Computed values

Formula  Symmetry  Case  Functional  Result  measured
AlB2-type ZrB₂  -  spin-orbit: if heavy  phonons alone in r2SCAN, at 300 K  phonon-limited electrical resistivity at 300 K 5.16 μΩ·cm; electron mean free path λ at 300 K (r2SCAN, with any SOC correction) 47.2 nm  resistivity 10 μΩ cm (AlB2-type hexagonal, ceramic, 300 K, four-probe ac resistivity)
BeScSi  P6̄m2  spin-orbit: if heavy  phonons alone in r2SCAN, at 300 K  phonon-limited electrical resistivity at 300 K 13.17 μΩ·cm; electron mean free path λ at 300 K (r2SCAN, with any SOC correction) 10.4 nm  -
TiBeSi  Imma  spin-orbit: if heavy  phonons alone in r2SCAN, at 300 K  phonon-limited electrical resistivity at 300 K 21.75 μΩ·cm; electron mean free path λ at 300 K (r2SCAN, with any SOC correction) 17.3 nm  -
HfLuN₂  R3̄m  spin-orbit: if heavy  the Boltzmann equation for a metal (on r2SCAN's electron-phonon coupling, with PBEsol's spin-orbit correction)  phonon-limited electrical resistivity at 300 K 11.95 μΩ·cm; ρph(300 K) along the best-conducting direction (r2SCAN, SOC-corrected where applicable) 11.36 μΩ·cm; maximum-to-minimum directional resistivity ratio from r2SCAN with any spin-orbit coupling correction 1.08; electron mean free path λ at 300 K (r2SCAN, with any SOC correction) 9.6 nm; r2SCAN Drude scattering time τ of electrons at 300 K, including any SOC correction 9.1 fs; r2SCAN resistivity of a square wire of width 8 nm at 300 K, including any spin-orbit correction 26.4 μΩ·cm  -
AlTiMg₂B₈  P6/mmm  spin-orbit: if heavy  phonons alone in r2SCAN, at 300 K  phonon-limited electrical resistivity at 300 K 8.08 μΩ·cm; electron mean free path λ at 300 K (r2SCAN, with any SOC correction) 25.0 nm  -
L12 Fe3Al  Pm-3m  -  phonons alone in PBEsol, with the spins held in order, at 300 K  phonon-limited electrical resistivity at 300 K 19.47 μΩ·cm; phonon-limited electron mean free path at 300 K 11.4 nm  Fe3Al (Fm-3m): resistivity 80 μΩ cm
Ti₂ScB₆  P6/mmm  spin-orbit: if heavy  phonons alone in r2SCAN, at 300 K  phonon-limited electrical resistivity at 300 K 6.77 μΩ·cm; electron mean free path λ at 300 K (r2SCAN, with any SOC correction) 20.9 nm  -
Li2PtSi  F-43m  spin-orbit: if heavy  the Boltzmann equation for a metal (on r2SCAN's electron-phonon coupling, with PBEsol's spin-orbit correction)  phonon-limited electrical resistivity at 300 K 10.84 μΩ·cm; ρph(300 K) along the best-conducting direction (r2SCAN, SOC-corrected where applicable) 10.84 μΩ·cm; maximum-to-minimum directional resistivity ratio from r2SCAN with any spin-orbit coupling correction 1.00; electron mean free path λ at 300 K (r2SCAN, with any SOC correction) 8.2 nm; r2SCAN Drude scattering time τ of electrons at 300 K, including any SOC correction 8.1 fs; r2SCAN resistivity of a square wire of width 8 nm at 300 K, including any spin-orbit correction 21.4 μΩ·cm  -
B1 HfC  -  spin-orbit: if heavy  the Boltzmann equation for a metal (on r2SCAN's electron-phonon coupling, with PBEsol's spin-orbit correction)  phonon-limited electrical resistivity at 300 K 14.88 μΩ·cm; ρph(300 K) along the best-conducting direction (r2SCAN, SOC-corrected where applicable) 14.88 μΩ·cm; maximum-to-minimum directional resistivity ratio from r2SCAN with any spin-orbit coupling correction 1.00; electron mean free path λ at 300 K (r2SCAN, with any SOC correction) 25.3 nm; r2SCAN Drude scattering time τ of electrons at 300 K, including any SOC correction 28.8 fs  resistivity 37 μΩ cm (295 K, handbook value)
Be₇Ti₃Si₂  C2  spin-orbit: if heavy  phonons alone in r2SCAN, at 300 K  phonon-limited electrical resistivity at 300 K 36.50 μΩ·cm; electron mean free path λ at 300 K (r2SCAN, with any SOC correction) 18.4 nm  -
PtCo₂  Immm  -  phonons alone in PBEsol, with the spins held in order, at 300 K  phonon-limited electrical resistivity at 300 K 3.92 μΩ·cm; phonon-limited electron mean free path at 300 K 39.7 nm  -
BeY₂Si₃  P6/mmm  spin-orbit: if heavy  phonons alone in r2SCAN, at 300 K  phonon-limited electrical resistivity at 300 K 23.72 μΩ·cm; electron mean free path λ at 300 K (r2SCAN, with any SOC correction) 11.2 nm  -
CaNaB₄C₄  I422  spin-orbit: if heavy  phonons alone in r2SCAN, at 300 K  phonon-limited electrical resistivity at 300 K 23.03 μΩ·cm; electron mean free path λ at 300 K (r2SCAN, with any SOC correction) 9.2 nm  -
Sc₄As₃Se  Pm3̄m  spin-orbit: if heavy  phonons alone in r2SCAN, at 300 K  phonon-limited electrical resistivity at 300 K 18.20 μΩ·cm; electron mean free path λ at 300 K (r2SCAN, with any SOC correction) 13.7 nm  -
Zr4Al2C5  P-3m1  spin-orbit: if heavy  phonons alone in r2SCAN, at 300 K  phonon-limited electrical resistivity at 300 K 75.38 μΩ·cm; electron mean free path λ at 300 K (r2SCAN, with any SOC correction) 3.5 nm  -
ZnSc₃B₅  Cmcm  spin-orbit: if heavy  phonons alone in r2SCAN, at 300 K  phonon-limited electrical resistivity at 300 K 20.62 μΩ·cm; electron mean free path λ at 300 K (r2SCAN, with any SOC correction) 9.9 nm  -